Compound & Symmetry & Method & Remark & Result & experimental value \\
\hline
Rb2KAuO2 & Pnnm & HSE06 & - & calculated least direct gap 3.14 eV & - \\
tetragonal MgTl$_3$OF$_5$ & I4mm, no. 107 & HSE06 & - & calculated least direct gap 3.43 eV & - \\
cubic rubidium antimonide & - & HSE06 & - & calculated least direct gap 1.40 eV & band gap = 1.0 eV (cubic, Li3Bi type, p-type) \\
orthorhombic vanadium pentoxide (V$_2$O$_5$) & Fdd2, no. 43 & HSE06 & - & calculated least direct gap 4.36 eV & V2O5 (Pmmn): smallest direct gap = 2.3 eV (powder, diffuse reflectance) \\
tetragonal AlCuSiSe$_4$ & I$\bar{4}$, no. 82 & HSE06 & - & calculated least direct gap 2.25 eV & - \\
cubic SnZnOsTi & F$\bar{4}$3m, no. 216 & HSE06 & - & calculated least direct gap 0.33 eV & - \\
orthorhombic LiRbSiN$_2$ & Cccm, no. 66 & HSE06 & - & calculated least direct gap 5.11 eV; density 3.47 g/cm³ & - \\
orthorhombic AuCs$_2$O & Pnnm, no. 58 & HSE06 & - & calculated least direct gap 2.65 eV & - \\
tetragonal VAg$_3$S$_4$ & P4$_2$/n, no. 86 & HSE06 & - & calculated least direct gap 1.35 eV & - \\
monoclinic BaGeF$_4$ & C2/m, no. 12 & HSE06 & - & calculated least direct gap 5.49 eV & - \\
Tl2Cu2GeTe4 & Fmm2 & HSEsol & - & calculated least direct gap 0.70 eV; density 7.73 g/cm³; energy above competing phases -5 meV/atom & - \\
triclinic AuHg$_2$TlO$_4$ & P$\bar{1}$, no. 2 & rev-vdW-DF2 & - & calculated least direct gap 0.99 eV & - \\
alpha-TiNBr & Pmmn & HSE06+D3 & - & calculated least direct gap 1.59 eV; density 4.49 g/cm³ & - \\
CuBS2 & Pna21 & HSEsol & - & calculated least direct gap 3.41 eV; density 4.15 g/cm³; energy above competing phases -82 meV/atom & CuBS2 (I-42d): optical gap = 3.61 eV (at an unstated temperature, by diffuse reflectance, on a powder) \\
Li7SbTe2 & I4/mmm & HSE06 & - & calculated least direct gap 2.50 eV & - \\
monoclinic ReLi$_2$O$_3$ & C2/m, no. 12 & r²SCAN & - & calculated least direct gap 1.16 eV & - \\
hexagonal LuRbO$_2$ & P6$_3$/mmc, no. 194 & r²SCANh & - & calculated least direct gap 5.02 eV; density 7.51 g/cm³ & LuRbO2 (R-3m): density = 7.6 g/cm³ \\
rhombohedral trifluorosilane (SiHF$_3$) & R3m, no. 160 & HSE06 & - & calculated least direct gap 10.47 eV & - \\
monoclinic AuSeBr & P2$_1$/c, no. 14 & HSE06 & - & calculated least direct gap 1.65 eV & - \\
TlF & I41/amd & HSE06 & - & calculated least direct gap 4.29 eV & - \\
orthorhombic potassium tritelluride (K$_2$Te$_3$) & Pmmn, no. 59 & HSE06 & - & calculated least direct gap 1.26 eV & - \\
orthorhombic perovskite barium cerate & Pnma, no. 62 & r²SCAN & - & calculated least direct gap 2.51 eV & optical gap = 3.1 eV (powder, onset of absorption edge, air-annealed, optical transmission) \\
triclinic Pb$_3$GeO$_5$ & P1, no. 1 & HSE06 & - & calculated least direct gap 3.51 eV & - \\
tetragonal NdLiO$_2$ & P4/mmm, no. 123 & HSE06 & 4f levels left out & calculated least direct gap 2.27 eV & - \\